1. δ′-niobium mononitride in P6_3/mmc, No. 194: DFT-PBE (remark: without LO-TO splitting) ω_max(Γ) 636 cm-1
2. Ag2PbSnSe4 in I-4, No. 82, applied [110]–[001] shear of +3.38%: PBE+D3(BJ) calculated smallest direct gap 1.016 eV
3. KYHf2O6 in Fm-3m, No. 225: MACE-MPA-0 (machine-learned potential) V/N 13.8 Å^3/atom
4. NaH4BO4 (sodium metaborate dihydrate) in P2_1/c, No. 14, pressure: 2 GPa: PBE+D3(BJ) maximum first-shell bond length around sodium 2.448 Å, change in cell volume -5.405 %
5. SnSi5 in P3m1, No. 156: GFN1-xTB (tight binding) VRH shear modulus G 35.12 GPa, Hill Young's modulus EH 91.34 GPa, C11 124.9 GPa, C12 51.40 GPa, C13 45.92 GPa, C33 151.6 GPa
6. Si6CGe5 in P3m1, No. 156, (0001) in-plane biaxial strain of +3%: DFT-PBEsol (remark: doubtful) energy relative to the unstrained structure 19.90 meV/atom
7. NaTaN2 in R-3m, No. 166, fixed CuTaN2 cell: LDA+U conduction-band effective mass 0.76 mₑ
8. GeCSi6 in R3, -3% biaxial strain in the (0001) plane: DFT-r2SCAN strain perpendicular to the (0001) plane 2.547 %
9. CdZnO2 in Cm, No. 8: r²SCAN0 calculated smallest direct gap 2.423 eV
10. Sc4IrCuAl2 in R-3m, No. 166: SevenNet-0 (machine-learned potential) C44 20.32 GPa
11. InS, sheet, +3% biaxial strain in its plane: HSE06@PBE calculated bandgap 2.19 eV
12. MoAsF in P-6m2, No. 187: DFT (LDA) average DOS within approximately ±0.2 eV of the Fermi level 0.808 states/eV per atom, spin polarization ratio near the Fermi energy 29.72 %, largest local magnetic moment (spin contribution) 0.430 μB
13. BeZn3S3Se in P3m1, No. 156: PET-OMat-S (machine-learned potential) bulk modulus B0 68 GPa
14. B2NAs in C2/m, -3% biaxial strain in the (001) plane: rVV10 average DOS within approximately ±0.2 eV of the Fermi level 0.112 states/eV per atom, energy relative to the unstrained structure 15.55 meV/atom, average in-plane stress (tensile positive) -7.667 GPa
15. Te3MoO12 in R-3, No. 148, (0001) in-plane biaxial strain of +1%: HSE06@PBE calculated bandgap 3.08 eV
16. HfSnSi2O8 in Immm, No. 71: RPBE formation energy -2.26 eV/atom
17. GaAlO3 in P2_1, No. 4: GLLB-SC (remark: doubtful) reciprocal of the direction-averaged inverse hole effective mass 4.690 mₑ
18. WMoSe2Te2 in P-6m2, No. 187: SevenNet-0+D3(BJ) (machine-learned potential) VRH shear modulus G 18.55 GPa, Hill Young's modulus EH 50.67 GPa, C11 126.3 GPa, C12 78.41 GPa, C13 29.13 GPa, C33 79.26 GPa
19. AgCrS2 (silver chromium disulfide) in R-3m, No. 166: DFT-PBE largest local magnetic moment (spin contribution) 2.761 μB [experiment: AgCrS2 (R3m): ordered moment 2.66 μB (for Cr, 1.5 K, neutron powder diffraction)]
20. Pb2TiSnO6 in P4/mmm, No. 123: DFT (LDA) V/N 12.5 Å^3/atom
21. Mg2AsI in R3m, No. 160, (0001) in-plane biaxial strain of +3%: DFT-PBEsol unit cell dimension a 4.552 Å, lattice parameter c 21.69 Å, crystal density 3.205 g/cm3, mean nearest-neighbor separation 2.638 Å, minimum first-shell distance around I 2.973 Å, maximum first-shell bond length around iodine 3.256 Å
22. ZnSnO3 (zinc metastannate) in R3m, No. 160, (0001) in-plane biaxial strain of +2.4%: DFT (LDA) energy relative to the unstrained structure 8.577 meV/atom, average in-plane stress (tensile positive) 5.217 GPa
23. K2ZnC2O6 in R-3m: DFT-r2SCAN (remark: doubtful) reciprocal of the direction-averaged inverse hole effective mass 1.728 mₑ
24. Si2CGe in Pm, No. 6, pressure: 1.5 GPa: GFN1-xTB (tight binding) V/N 16.5 Å^3/atom